Compound  Symmetry  System  Functional  Remark  Result  experiment
ZrTiGeSi3  C2  -2% biaxial strain in the (001) plane  LDA  -  electronic density of states near the Fermi level (within about 0.2 eV) 0.347 states/eV per atom; strain energy per atom 13.95 meV/atom; mean in-plane stress σ_∥ (positive = tensile) -7.285 GPa  -
fcc copper  -  -  PBE  -  electronic density of states near the Fermi level (within about 0.2 eV) 0.304 states/eV per atom; average Fermi velocity 10.91 10⁵ m/s; G_H 50.41 GPa; polycrystalline Young's modulus (Hill) 134.9 GPa; C11 173.9 GPa; C12 121.6 GPa  shear modulus = 44 GPa (approximate), Young's modulus = 120 GPa (hard drawn), C11 = 168.4 GPa (single crystal, 300 K), C12 = 121 GPa (single crystal, 300 K)
CaHfPd4P4  C2/m  -  revTPSS  -  electronic density of states near the Fermi level (within about 0.2 eV) 0.290 states/eV per atom  -
iron  Fm-3m, #225  -  PBE  doubtful  electronic density of states near the Fermi level (within about 0.2 eV) 1.620 states/eV per atom; average Fermi velocity 3.771 10⁵ m/s; G_H 173.3 GPa; polycrystalline Young's modulus (Hill) 432.1 GPa; C11 425.0 GPa; C12 213.9 GPa  Fe (Im-3m): shear modulus = 82.2 GPa (averaged from the elastic constants by Kröner's method, at room temperature, by resonant ultrasound spectroscopy, on a single crystal); Fe (α, Im-3m): Young's modulus = 200 GPa
Li4Ag2ZnGe  R3m  -  PBE  -  electronic density of states near the Fermi level (within about 0.2 eV) 0.256 states/eV per atom  -
Rh3Al  P-6m2, #187  on the lattice of Co3Al  PBE  -  electronic density of states near the Fermi level (within about 0.2 eV) 0.894 states/eV per atom; average Fermi velocity 3.684 10⁵ m/s  -
IrAl3  C2/m, #12  -  LDA  -  electronic density of states near the Fermi level (within about 0.2 eV) 0.306 states/eV per atom  -
Si5Ge4Sn  R3m, #160  +1.6% biaxial strain in the (0001) plane, other dimensions held  rev-vdW-DF2  -  electronic density of states near the Fermi level (within about 0.2 eV) 0.053 states/eV per atom  -
Hf2CB  R-3m, #166  -  r2SCAN  -  electronic density of states near the Fermi level (within about 0.2 eV) 0.358 states/eV per atom; average Fermi velocity 6.353 10⁵ m/s  -
Hf3TiN4  R-3m, #166  +3% biaxial strain in the (0001) plane  PBEsol  -  electronic density of states near the Fermi level (within about 0.2 eV) 0.325 states/eV per atom; strain energy per atom 28.02 meV/atom; mean in-plane stress σ_∥ (positive = tensile) 13.79 GPa  -
Ti3In  P63/mmc, #194  on the lattice of Ti3Al  rev-vdW-DF2  doubtful  electronic density of states near the Fermi level (within about 0.2 eV) 0.769 states/eV per atom  -
fcc nickel  -  -  LDA  -  electronic density of states near the Fermi level (within about 0.2 eV) 1.791 states/eV per atom; average Fermi velocity 2.696 10⁵ m/s; spin polarization near E_F -79.49 %; largest local spin magnetic moment μ_spin 0.616 μ_B  ordered moment = 0.62 μB (for Ni, neutron scattering)